Calculated properties

Formula & Space group & Case & Functional & Remark & Result & measured \\
\hline
3R graphite (carbon) & - & N_C center, 6.25% N-doped & non-SCC DFTB+LJ (tight binding) & - & computed gap between the highest occupied and lowest unoccupied levels 0.000 eV & - \\
orthorhombic ordered Hf0.5Ti0.5GeO4 & Immm, no. 71 & V_O^× center (next to 2 Ge and 1 Hf), cell size N_atoms = 36 & PBEsol & - & computed largest energy gap near the Fermi level 1.129 eV; computed gap between the highest occupied and lowest unoccupied levels 1.129 eV & - \\
GaAlP2 & P3m1 & (11-20) surface, 9.7 Å film & LAK & - & electron affinity χ 3.71 eV & - \\
rhombohedral chromium(III) chloride & - & 2D sheet, thickness 1 layer & rVV10 & - & cleaving energy 0.26 J/m^2 & - \\
CuV2O6 & P-1 & - & PBEsol & - & computed largest energy gap near the Fermi level 0.857 eV; computed gap between the highest occupied and lowest unoccupied levels 0.540 eV & - \\
BiIn2SbTe6 & Cm & Pb substituting for In (site 2 of 2), 1 in 6 & PBE+D3(BJ) & - & energy of substitution 0.28 eV & - \\
fcc copper & - & Mn_Cu center, sublattice concentration 1/27 & MACE-MPA-0 (machine-learned potential) & - & energy of substitution 0.30 eV & - \\
orthorhombic Pd5PtGe3 & Amm2, no. 38 & - & PBEsol & - & cell volume per atom 14.8 A^3/atom & - \\
tin dioxide & - & slab cut parallel to the (001) plane, thickness t ≈ 8 Å & RPBE & - & electron affinity χ 5.80 eV & - \\
trigonal vanadium diselenide & P-3m1, no. 164 & 2D sheet, 2-layer & rev-vdW-DF2 & not the ground state & mean density of states in a window of roughly ±0.2 eV centred on EF 0.737 states/eV per atom; spin polarization near the Fermi level -4.80 %; highest spin moment of any atom 0.254 Bohr magnetons & - \\
LaHg2 & P6/mmm & Sr substituting for La, under -3% of biaxial strain in the (0001) plane, 1 in 12 & r2SCAN & - & mean density of states in a window of roughly ±0.4 eV centred on EF 0.702 states/eV per atom & - \\
monoclinic ordered InTe0.5Se0.5 & Cm, no. 8 & 2D sheet, thickness 1 layer & PET-OMat-S+D3(BJ) (machine-learned potential) & - & cleaving energy 0.31 J/m^2 & - \\
In3GaP4 & P1 & Ti substituting for In (site 3 of 3), 1 in 12 & r2SCAN & - & energy of substitution -0.18 eV & - \\
NaAgGeS3 & P21 & - & MACE-MPA-0 (machine-learned potential) & - & Debye temperature derived from elastic moduli 196.2 K & - \\
ZnWO4 & P2/c & - & PBE & - & lattice constant a 4.736 Å; unit-cell edge length b 5.818 Å; unit-cell edge length c 4.967 Å; ρ_calc 7.601 g/cm^3; ⟨dNN⟩ 1.891 Å; conventional unit cell angle β 90.89 degrees & a = 4.68, b = 5.712, c = 4.933 Å (wolframite, powder x-ray diffraction, on the paper's own axes), density 7.87 g/cm³ \\
MoPBr & - & P_Br^× center in a sheet, cell size N_atoms = 36 & PBE & - & computed gap between the highest occupied and lowest unoccupied levels 0.054 eV & - \\